Simulation summary

formula, symmetry, system, method, remark, result, experiment
Na2Br3, No. 167, -, PBE, -, computed Eg 0.0 eV, -
Ca6MnFe3O12, No. 5, -, PBE+U, -, unit-cell edge length a 8.981 Å; b-axis lattice constant 9.352 Å; lattice constant c 6.422 Å; angle β between the conventional lattice vectors a and c 93.30 degrees, -
FeB-type TiSi, Pnma, -1% uniaxial strain along [100], LDA, -, unit-cell edge length a 6.343 Å; b-axis lattice constant 3.611 Å; lattice constant c 4.940 Å; crystal density 4.459 g cm⁻³; mean nearest-neighbour (NN) spacing 2.454 Å; shortest Ti–neighbor distance in the first coordination shell 2.527 Å, "TiSi (Pnma): a = 6.55, b = 3.64, c = 4.99 Å (published cell of synthetic TiSi, on the paper's own axes); unstrained TiSi (Pnma): density 4.21 g/cm³ (X-ray)"
Sn3GeS4, Cm, -, LDA, -, hole effective mass mh* harmonically averaged over directions 0.267 m_0, -
In2AlBi3, No. 156, -, SevenNet-0 (machine-learned potential), -, elastic stiffness constant C44 9.08 GPa, -
YSc3As4, No. 166, -, PBEsol, -, atomic volume 21 Å3/atom, -
HfWCSi, No. 160, under uniaxial strain of +1% in the [1-100] direction, PBEsol, -, computed Eg 0.0 eV, -
HfSiO4, P2, +3% shear strain between [001] and [010], PET-OMat-S (machine-learned potential), -, E_strain 0.866 meV atom⁻¹; shearing stress 0.540 GPa, -
SiGe, P-6m2, +1.6% biaxial strain in the (0001) plane, r2SCAN, doubtful, mean electronic dielectric constant ε∞ 13.08, -
sphalerite (ZnS), -, -1% isotropic strain within the (001) plane, Stillinger-Weber (force field), -, E_strain 1.156 meV atom⁻¹; average in-plane stress (tensile positive) -0.982 GPa, -
CuAu-I ordered GaInAs2, No. 115, "+1% (001) biaxial strain, out-of-plane dimension fixed", PBEsol, -, mean nearest-neighbour (NN) spacing 2.531 Å; shortest As–neighbor distance in the first coordination shell 2.498 Å; longest center-to-vertex distance in the As coordination polyhedron 2.630 Å, -
HfTiO4, No. 7, -, PBE, doubtful: the result may have an error that comes from the set-up or the analysis, longest center-to-vertex distance in the O coordination polyhedron 2.181 Å, -
B1 YTe, -, -, r2SCAN, -, incompressibility 66 GPa, "bulk modulus 67 GPa (powder, high-pressure energy-dispersive XRD)"
Nd2NiO4, No. 69, -, PBEsol, -, magnetic moment 0.0 Bohr magnetons per atom, -
HfSe2, -, "two-dimensional (2D) nanosheet, biaxial in-plane strain ε = +1%", PBEsol, -, E_vac − E_CBM 5.0 eV, -
LiBaBiTeO6, No. 216, -, LDA+U, -, CBM effective mass 0.28 m_0, -
SnGe5Se2Te4, No. 8, under uniaxial strain of +1% in the [001] direction, HSE06@PBE, -, computed lowest direct band-gap energy E_dir 0.925 eV, -
CuInC2O6, No. 148, -, PET-OMat-S (machine-learned potential), -, atomic volume 11 Å3/atom, -
B2 WMo, -, "ε = -4.5% along [111], all other strain components zero", PET-OMAD-S (machine-learned potential), -, E_strain 46.17 meV atom⁻¹; uniaxial normal stress (compression negative) -22.87 GPa, -
LaTe2I2, -, two-dimensional (2D) nanosheet, LDA, -, IP 5.9 eV, -
ZrSiC2, No. 156, -, PBE, doubtful, hole effective mass mh* harmonically averaged over directions 2.718 m_0, -
GeS, -, "two-dimensional (2D) nanosheet, biaxial in-plane strain ε = -1.5%", PBE, -, lowest q = 0 optical phonon frequency ν_opt (minus sign if imaginary) 83.19 1/cm, -
TiZrC2, No. 166, -, SCAN, -, density of states within about 0.2 eV of the Fermi energy 0.136 states/eV per atom, -
WTiO4, No. 65, 2.5 GPa, PBEsol, -, unit-cell edge length a 6.611 Å; b-axis lattice constant 6.836 Å; lattice constant c 2.831 Å; crystal density 7.675 g cm⁻³; mean nearest-neighbour (NN) spacing 1.964 Å; shortest Ti–neighbor distance in the first coordination shell 1.959 Å, -
NaLaZr2O6, P4/mmm, -, MACE-MPA-0 (machine-learned potential), -, incompressibility 166 GPa, -
cubic SrHfO3, No. 221, 5 GPa, SevenNet-l3i5 (machine-learned potential), -, atomic volume 14 Å3/atom, -
AuCuSn2, No. 164, -0.8% isotropic strain within the (10-10) plane, PBEsol, -, density of states within about 0.2 eV of the Fermi energy 0.317 states/eV per atom; average band velocity magnitude at EF 11.60 10⁵ m/s; E_strain 0.665 meV atom⁻¹; average in-plane stress (tensile positive) -0.696 GPa, -
Mg2Cu, No. 180, -, PBE, -, density of states within about 0.4 eV of the Fermi energy 0.296 states/eV per atom, -
CrMn2S3, C2/m, -, WC, -, magnetic moment 0.1 Bohr magnetons per atom, -
Nb3V3SnGe, No. 25, under uniaxial strain of -2.4% in the [010] direction, TPSS, -, density of states within about 0.2 eV of the Fermi energy 1.291 states/eV per atom, -
alpha-CuInSe2, -, under uniaxial strain of +1.5% in the [110] direction, PBE, -, atomic volume 26 Å3/atom, unstrained CuInSe2 (I-42d): volume 24.29 Å³/atom (diffraction)
NbP2O6, Pbca, -, SevenNet-l3i5 (machine-learned potential), -, formation energy -1.8 eV per atom, -